Simulation summary

| Compound | Symmetry | Case | Functional | Remark | Compression modulus [GPa] | observed |
|---|---|---|---|---|---|---|
| AlAs3Ga2 | P3m1, trigonal | - | DFT (PBE) | - | 63 | - |
| wurtzite InN | P63mc | - | DFT (PBE) | - | 113 | bulk modulus 126 GPa (powder) |
| HfPtSe2Te2 | P2/m, monoclinic | - | PBE+D3(BJ) | - | 29 | - |
| K2O6SbTa | P4/mmm, tetragonal | - | PET-OMat-S (machine-learned potential) | - | 161 | - |
| NZr | Fm-3m, cubic | on the lattice of InN | PET-MAD-S 1.6 (machine-learned potential) | - | 197 | unstrained NZr (Fm-3m): bulk modulus 248 GPa |
| Al2GaP3 | P3m1, trigonal | - | PET-MAD-S 1.6 (machine-learned potential) | - | 80 | - |
| NiW | P4/mmm, tetragonal | on the lattice of NiFe | PET-OMat-S (machine-learned potential) | - | 556 | - |
| Te5Tl2 | I4/m, tetragonal | - | DFT (PBE) | - | 10 | - |
| alpha-BeCl2 | Ibam | - | r2SCAN+D3(BJ) | - | 14 | - |
| YPbPS | P4/mmm | - | MACE-MPA-0 (machine-learned potential) | - | 68 | - |
| Ba2O6RuSn | Fm-3m, cubic | - | DFT (PBEsol) | - | 156 | - |
| W2TiRuO8 | Pm | - | PET-OMAD-S (machine-learned potential) | - | 233 | - |
| cubic perovskite AgF3Mg | - | - | PBE+D3(BJ) | - | 85 | - |
| PtW3 | Pm-3m, cubic | - | DFT (PBE) | - | 300 | - |
| S8SiTi3 | C2/m, monoclinic | - | GFN1-xTB (tight binding) | - | 67 | - |
| Au7Ni | Fm-3m, cubic | - | DFT (PBE) | - | 145 | - |
| Al3Cu2Ga3 | P-4m2, tetragonal | - | PET-MAD-S 1.6 (machine-learned potential) | - | 89 | - |
| Ba3O9Sn2Zr | P-3m1, trigonal | - | MACE-MPA-0 (machine-learned potential) | - | 136 | - |
| NiGe | Pm-3m | - | DFT (PBE) | - | 136 | - |
| CoNbRu5Ta | Immm, orthorhombic | - | MACE-MPA-0 (machine-learned potential) | - | 259 | - |
| AsBiCaMg2 | P3m1, trigonal | - | PET-OMAD-S (machine-learned potential) | - | 42 | - |
| BrLi | Fm-3m, cubic | on the lattice of LiCl | DFT (r2SCAN) | - | 69 | unstrained BrLi (NaCl structure, Fm-3m): bulk modulus 23.8 GPa (298 K, adiabatic) |
| CTiW | R3m, rhombohedral | - | PET-MAD-S 1.6 (machine-learned potential) | - | 230 | - |
| BiCl6Cs2Li | P4/mmm, tetragonal | - | PET-OMat-S (machine-learned potential) | - | 17 | - |
| WVN2 | P-3m1 | - | SevenNet-0 (machine-learned potential) | - | 374 | - |
| CsCl-type TiZn | - | started as CsCl type | MACE-MPA-0 (machine-learned potential) | - | 107 | - |
| N3Sc2Y | P2/m, monoclinic | - | SevenNet-l3i5 (machine-learned potential) | - | 181 | - |
| AlGa2InO6 | R3, rhombohedral | - | MACE-MPA-0+D3(BJ) (machine-learned potential) | - | 197 | - |
| fcc Fe | Fm-3m | - | MACE-MPA-0 (machine-learned potential) | not the ground state | 63 | bulk modulus 127 GPa (fcc, zero-pressure term of linear pressure fit, synchrotron X-ray diffraction) |
| GeO2SnTe2 | Cmmm, orthorhombic | - | SevenNet-0 (machine-learned potential) | - | 65 | - |
| MoN2Zr | Pmm2, orthorhombic | - | SevenNet-0 (machine-learned potential) | - | 312 | - |
| CuAu-ordered GaInP2 | P-4m2, tetragonal | - | DFT (PBE) | - | 67 | - |